Computed values

Rb<sub>2</sub>NaInO<sub>3</sub> [Cmme, orthorhombic] / r2SCAN / average volume per atom 19.4 Å^3/atom
Rb<sub>3</sub>NaCd<sub>2</sub>F<sub>9</sub> [P-3m1, trigonal] / r2SCAN / average volume per atom 16.6 Å^3/atom
Pd<sub>5</sub>Sb<sub>2</sub> [C2/m, monoclinic] / r2SCAN / average volume per atom 17.0 Å^3/atom; vs observed: Pd5Sb2 (P63cm): volume 16.54 Å³/atom (diffraction)
CaRhAsO<sub>6</sub> [P-31c, trigonal] / r2SCAN / average volume per atom 12.1 Å^3/atom
PrRh3B [Pm-3m] / r2SCAN / average volume per atom 15.3 Å^3/atom; vs observed: volume 14.92 Å³/atom (diffraction)
Sr<sub>2</sub>LaGa<sub>4</sub> [Immm, orthorhombic] / r2SCAN / average volume per atom 27.9 Å^3/atom
Hf<sub>5</sub>N<sub>4</sub> [R-3m, rhombohedral] / r2SCAN / average volume per atom 12.9 Å^3/atom
Mn<sub>5</sub>Co [P4/mmm, tetragonal] / r2SCAN / average volume per atom 13.7 Å^3/atom
C<sub>10</sub>H<sub>14</sub>CrN<sub>2</sub>NaO<sub>8</sub> [C2/c, monoclinic] / r²SCAN+rVV10 / average volume per atom 8.7 Å^3/atom
FeCu [Cmme] / r2SCAN / average volume per atom 11.7 Å^3/atom
CaAg3Cl6 [P-1] / r²SCAN+rVV10 / average volume per atom 24.5 Å^3/atom
BaSc2P2 [I4/mmm] / r²SCAN+rVV10 / average volume per atom 25.1 Å^3/atom
SrPa<sub>2</sub>Se<sub>5</sub> [I4/mcm, tetragonal] / r²SCAN+rVV10 / average volume per atom 25.7 Å^3/atom
NiRhSn [P4/nmm] / r2SCAN / average volume per atom 15.3 Å^3/atom
CaAg<sub>2</sub>GeS<sub>4</sub> [I-42m, tetragonal] / r2SCAN / average volume per atom 21.6 Å^3/atom
C<sub>31</sub>H<sub>32</sub>BrN<sub>3</sub>O<sub>3</sub> [P1, triclinic] / r²SCAN+rVV10 / average volume per atom 9.3 Å^3/atom
Zn<sub>2</sub>BeWN<sub>4</sub> [Pmn2<sub>1</sub>, orthorhombic] / r2SCAN / average volume per atom 11.0 Å^3/atom
Ti<sub>3</sub>Mn<sub>2</sub>Ga<sub>6</sub> [Pmmn, orthorhombic] / r2SCAN / average volume per atom 15.3 Å^3/atom
C<sub>7</sub>H<sub>12</sub>O<sub>10</sub>SZn [Cc, monoclinic] / r²SCAN+rVV10 / average volume per atom 9.4 Å^3/atom
MgPd2Pt [Fm-3m] / r2SCAN / average volume per atom 15.4 Å^3/atom
Ti<sub>3</sub>NbMn [C2/m, monoclinic] / r2SCAN / average volume per atom 15.8 Å^3/atom
RhIrCuGa [F-43m, cubic] / r2SCAN / average volume per atom 13.2 Å^3/atom
TiTaZn [Cmme, orthorhombic] / r2SCAN / average volume per atom 16.5 Å^3/atom
Ba<sub>4</sub>GaBr<sub>3</sub> [P2/c, monoclinic] / r²SCAN+rVV10 / average volume per atom 38.2 Å^3/atom